Simulation summary

1. Ag$_2$RhBr$_6$ [No. 162], freestanding sheet, layer count 1: LDA calculated E$_{gap}$ 0.00 eV
2. Fr$_2$TaOCl$_5$ [No. 107], (100)-oriented surface, thickness t = 14.2 Å: HSE06 ionisation energy 7.59 eV
3. chromium thiophosphate (CrPS$_4$) [No. 12]: r2SCAN calculated E$_{gap}$ 1.27 eV [measured: optical gap 1.4 eV (optical absorption edge)]
4. In$_2$Se$_5$ [No. 87], (100)-oriented surface, thickness t = 7.3 Å: HSE06 CBM depth below vacuum 3.82 eV
5. Ni$_6$Cu$_3$Sn$_2$Sb [No. 164], (10$\bar{1}$0)-oriented surface, thickness t = 7.2 Å: PBEsol vacuum work function 4.70 eV
6. KRbTiBrCl$_5$ [No. 44]: r2SCAN (remark: doubtful) conduction-band effective mass 2.46 m_0
7. Zn$_3$Al$_2$O$_6$ [No. 160], Al$_{i}$[0] defect, calculated in a cell of 44 atoms: r2SCAN net spin magnetization integrated over the cell 1 μB, highest spin moment of any atom 0.086 μB
8. Ti$_3$S [No. 63], (110)-oriented surface, thickness t = 9.4 Å: PBEsol+DMFT highest long-lived on-site d-electron moment in the paramagnetic (PM) phase 0.289 μB, largest unscreened (instantaneous) d-shell local moment 1.700 μB, quasiparticle mass enhancement 1.264
9. KNaMg$_2$P$_2$ [No. 99], v$_{P}$[0] defect (site 1 of 2), calculated in a cell of 24 atoms: r2SCAN (remark: doubtful) net spin magnetization integrated over the cell 1 μB
10. SrCa4Au2 [P21/m]: MACE-MPA-0 (machine-learned potential) bulk modulus B 25 GPa
11. Ba$_3$Pd$_7$In$_2$ [No. 12]: r2SCAN closest atom–atom distance 2.707 angstrom
12. Ga$_3$B$_2$NP$_4$ [No. 160], (11$\bar{2}$0)-oriented surface, thickness t = 6.9 Å: HSE06 calculated min. direct gap 1.823 eV